We ran MACE-MPA-0 (machine-learned potential) on Zn3CdSSeTe2 [Pmm2] and found that its V/N is 27 Å³/atom. When tetragonal Mn2PtNi9 [P4/mmm] is calculated with PBE, the V/N is 12 Å³/atom. When InAl2P3 [I-4m2] is calculated with PBEsol, the V/N is 22 Å³/atom. We ran MEAM (force field) on orthorhombic PtCu5 [Cmmm] and found that its V/N is 12 Å³/atom. When trigonal ordered Sn0.5Si0.5O2 [P321] is calculated with r2SCAN, the V/N is 19 Å³/atom. We ran r2SCAN on trigonal SrZn2N2 [P-3m1] and found that its V/N is 13 Å³/atom. When zinc-blende HgSe [F-43m] is calculated with PBE, the V/N is 31 Å³/atom. Measurements on it find a volume of 27.98 Å³/atom (diffraction). When rhombohedral AuAg6 [R-3] is calculated with PBEsol, the V/N is 17 Å³/atom. We ran PBEsol on rhombohedral Ga4AlN3P2 [R3m] and found that its V/N is 14 Å³/atom. We ran PBEsol on PtCuTeS [I-4m2] and found that its V/N is 18 Å³/atom. We ran PBE+D3(BJ) on NbSeS [P-1] and found that its V/N is 20 Å³/atom. We ran MACE-MPA-0 (machine-learned potential) on monoclinic MgSiO3 [C2/m] and found that its V/N is 9 Å³/atom. In the lab, MgSiO3 (Pbca) shows a volume of 10.40 Å³/atom (diffraction). We ran rSCAN on cubic YCuZn2 [Fm-3m] and found that its V/N is 17 Å³/atom. We ran LDA on hexagonal SnSSe [P6_3mc] and found that its V/N is 23 Å³/atom. When monoclinic Sn2PbSi2Ge5 [C2] is calculated with GFN1-xTB (tight binding), the V/N is 26 Å³/atom. When hexagonal SrAlGe [P-6m2] is calculated with PBE, the V/N is 26 Å³/atom. When B2 ScCu [Pm-3m] is calculated with r2SCAN, the V/N is 17 Å³/atom. In experiments on it, the volume is 17.26 Å³/atom (diffraction). We ran PET-OMAD-S (machine-learned potential) on Cu and found that its V/N is 11 Å³/atom. Experiment gives Cu (Fm-3m) a volume of 11.81 Å³/atom (diffraction). We ran PET-OMat-S (machine-learned potential) on Heusler MnCo2Si [Fm-3m] and found that its V/N is 11 Å³/atom. Measurements on it find a volume of 11.09 Å³/atom (diffraction). When orthorhombic PtSi is calculated with PBEsol, the V/N is 15 Å³/atom. Measurements on PtSi (Pnma) find a volume of 14.95 Å³/atom (diffraction). When monoclinic Al5InSbAs4P [Cm] is calculated with SevenNet-0 (machine-learned potential), the V/N is 25 Å³/atom. When orthorhombic Hf [Cmcm] is calculated with PBEsol, the V/N is 22 Å³/atom. Measurements on Hf (P63/mmc) find a volume of 22.38 Å³/atom (diffraction). When monoclinic ordered SiSe1.5S0.5 [C2] is calculated with PBEsol, the V/N is 24 Å³/atom. When Ti3MoSi2C6 [C2] is calculated with PET-MAD-S 1.6 (machine-learned potential), the V/N is 12 Å³/atom. When monoclinic NaLiCO3 [C2/m] is calculated with PBE+D4, the V/N is 11 Å³/atom. In the lab, NaLiCO3 (P1) shows a volume of 10.78 Å³/atom (295 K, diffraction). When hexagonal La2O3 is calculated with MACE-MPA-0+D3(BJ) (machine-learned potential), the V/N is 16 Å³/atom. Experimentally, La2O3 (Ia-3) has a volume of 18.62 Å³/atom (diffraction). We ran MACE-MPA-0 (machine-learned potential) on HfZrGe2O8 [I-4] and found that its V/N is 11 Å³/atom. When rhombohedral ordered ZnSn0.25Ge0.25Si0.5O3 [R3] is calculated with rigid-ion Morse (force field), the V/N is 10 Å³/atom. We ran GFN1-xTB (tight binding) on tetragonal Si2GeC [P-4m2] and found that its V/N is 16 Å³/atom. We ran AM05 on Ga2AlN3 [I-4m2] and found that its V/N is 11 Å³/atom. When Al2AsP [P-4m2] is calculated with GFN1-xTB (tight binding), the V/N is 21 Å³/atom. We ran TPSS on orthorhombic Ba4AlFeNb2O12 [Amm2] (remark: doubtful) and found that its V/N is 13 Å³/atom.